First-principles data

compound & space group & case & method & remark & result & expt. \\
\hline
vanadyl arsenate & P1̄ & +3% (001) biaxial strain & PBE+D3(BJ) & - & longest distance from V to its first shell of neighbours 1.562 Å; strain normal to the (001) plane -0.210 % & - \\
AlGa3AsP3 & R3m & - & DFT (r2SCAN) & - & volume 21.1 Å³/atom & - \\
ZrHf2TaSi8 & C222 & - & PET-OMat-S (machine-learned potential) & - & volume 15.9 Å³/atom & - \\
CoZnOTe & R3m & +0.5% (0001) biaxial strain & optB86b-vdW & - & density of states within about 0.2 eV of the Fermi level 0.512 states/eV per atom; mean Fermi velocity 2.337 10⁵ m/s & - \\
greenockite (cadmium sulfide) & - & under biaxial strain of -2.4% in the (0001) plane, other dimensions fixed & GLLB-SC & - & theoretical band gap 2.39 eV & unstrained CdS (wurtzite, P63mc): band gap 2.45 eV (direct) \\
KLuHf₂Se₆ & Amm2 & - & HSE06@PBE & - & theoretical smallest direct gap 1.697 eV & - \\
LiFeSbO₄ & Pnma & - & DFT (LDA) & not the ground state & net moment 0.59 μB/atom & - \\
Al₃PAs₂ & Imm2 & uniaxial strain ε = +1% along [010] & PET-OMAD-S (machine-learned potential) & - & volume 22.1 Å³/atom & - \\
ordered Ga₀.₅Al₀.₅N & Pmn2₁ & - & PBE+D3(BJ) & - & energy of formation -1.03 eV/atom & - \\
In₃GaAl₂N₆ & Cm & +2.4% (001) biaxial strain & MACE-MPA-0 (machine-learned potential) & - & volume 13.7 Å³/atom & - \\
BiFeO3 & R3m & at 8 GPa & PET-OMat-S (machine-learned potential) & - & volume 12.5 Å³/atom & BiFeO3 (R3c) at ambient pressure: volume 12.40 Å³/atom (10 K, diffraction) \\
tantalum ditelluride & P6₃/mmc & - & PBE+D3(BJ) & - & density of states within about 0.2 eV of the Fermi level 0.745 states/eV per atom & - \\
TaWSSe₃ & P3m1 & - & DFT (PBEsol) & - & density of states within about 0.2 eV of the Fermi level 0.444 states/eV per atom & - \\
Tb₂Cr₆AsP₄ & I4/mmm & - & DFT (PBE) & - & energy of formation -0.55 eV/atom & - \\
GeBi₂Se₂Te₂ & R3m & - & DFT (r2SCAN) & - & hole mass (harmonic mean over directions) 0.157 m_e & - \\
ZrNbCSi & R3m & on the lattice of TiNbCSi & rSCAN & - & density of states within about 0.2 eV of the Fermi level 0.564 states/eV per atom; mean Fermi velocity 4.442 10⁵ m/s & - \\